{"formula": "BiMnAlO5", "sg": "Pbam", "xc": "r2SCAN+U", "mean atomic volume [A^3/atom]": 11.1}
{"formula": "ZnAl2GeN4", "sg": "Pmn21", "xc": "r2SCANh", "mean atomic volume [A^3/atom]": 10.8}
{"formula": "SrLaBi", "sg": "I4/mmm", "xc": "r2SCAN+rVV10", "mean atomic volume [A^3/atom]": 36.1}
{"formula": "HfRuGa", "sg": "P-62m", "xc": "GGA-PBEsol", "mean atomic volume [A^3/atom]": 15.8}
{"formula": "Sc2BiTe", "sg": "Pbcm", "xc": "r²SCAN", "mean atomic volume [A^3/atom]": 26.8}
{"formula": "RbSbF6", "sg": "R-3", "xc": "r2SCAN+rVV10", "mean atomic volume [A^3/atom]": 15.3}
{"formula": "Zr7N8", "sg": "P-1", "xc": "r2SCAN+rVV10", "mean atomic volume [A^3/atom]": 12.6}
{"formula": "LiPrO2", "sg": "P21/c", "xc": "HSE", "mean atomic volume [A^3/atom]": 12.6}
{"formula": "Sc2RhIn", "sg": "P4/mmm", "xc": "r2SCAN+rVV10", "mean atomic volume [A^3/atom]": 19.3}
{"formula": "TiTa2Nb2", "sg": "C2/m", "xc": "r²SCAN", "mean atomic volume [A^3/atom]": 17.8}
{"formula": "Zn2VN3", "sg": "Cmc21", "case": "no spin", "xc": "HSE", "mean atomic volume [A^3/atom]": 11.5}
{"formula": "ZrCuSn", "sg": "Pnma", "xc": "r²SCAN", "mean atomic volume [A^3/atom]": 18.6}
{"formula": "Ba6NpO8", "sg": "Fm-3m", "xc": "r²SCAN", "mean atomic volume [A^3/atom]": 21.6}
{"formula": "KNb3O8", "sg": "Pmmn", "expt.": "KNb3O8 (Cmcm): volume 14.91 Å³/atom (diffraction)", "xc": "HSE", "mean atomic volume [A^3/atom]": 15.6}
{"formula": "CdGeO3 ilmenite", "sg": "R-3", "expt.": "CdGeO3 (C2/c): volume 12.98 Å³/atom (diffraction)", "xc": "rev-vdW-DF2", "mean atomic volume [A^3/atom]": 11.6}
{"formula": "Hg8Bi", "sg": "P-1", "xc": "r2SCAN+rVV10", "mean atomic volume [A^3/atom]": 26.4}
{"formula": "rock-salt ScBi", "sg": "Fm-3m", "xc": "GGA-PBEsol", "mean atomic volume [A^3/atom]": 26.2}
{"formula": "Li2Sr2Si5O13", "sg": "P-1", "xc": "r²SCAN", "mean atomic volume [A^3/atom]": 13.0}
{"formula": "ThCo2B2", "sg": "I4/mmm", "xc": "r²SCAN", "mean atomic volume [A^3/atom]": 12.6}
{"formula": "half-Heusler HfPdSn", "expt.": "volume 20.83 Å³/atom (diffraction)", "xc": "r²SCAN", "mean atomic volume [A^3/atom]": 21.1}
{"formula": "ZrTiO4", "sg": "P21212", "xc": "r²SCAN", "mean atomic volume [A^3/atom]": 11.4}
{"formula": "Mg3CdO4", "sg": "Pmn21", "xc": "r²SCAN", "mean atomic volume [A^3/atom]": 12.8}
{"formula": "K2GeSi6O15", "sg": "P-1", "expt.": "K2GeSi6O15 (Cc): volume 13.29 Å³/atom (diffraction)", "xc": "r²SCAN", "mean atomic volume [A^3/atom]": 12.8}
{"formula": "Li2HgGeO4", "sg": "Pmn21", "xc": "HSE", "mean atomic volume [A^3/atom]": 11.9}
{"formula": "Ni5GeO4(BO3)2", "sg": "Pmc21", "xc": "r2SCAN+U", "mean atomic volume [A^3/atom]": 9.3}
{"formula": "fcc Cu", "expt.": "volume 11.58 Å³/atom (diffraction)", "xc": "r²SCAN", "mean atomic volume [A^3/atom]": 11.4}
{"formula": "chalcopyrite BeSiAs2", "sg": "I-42d", "xc": "HSE06+D3", "mean atomic volume [A^3/atom]": 18.1}
{"formula": "Sr4Zn3Si5", "sg": "P-6m2", "xc": "r²SCAN", "mean atomic volume [A^3/atom]": 23.6}
{"formula": "ordered GaSb0.75As0.25", "sg": "R3m", "xc": "r2SCAN+rVV10", "mean atomic volume [A^3/atom]": 27.0}
{"formula": "Tm4NiHg", "sg": "F-43m", "xc": "r²SCAN", "mean atomic volume [A^3/atom]": 23.7}
{"formula": "InSnO3", "sg": "P-31m", "xc": "r²SCAN", "mean atomic volume [A^3/atom]": 17.1}
{"formula": "InSe", "sg": "I4/mmm", "xc": "r2SCAN+rVV10", "mean atomic volume [A^3/atom]": 24.6}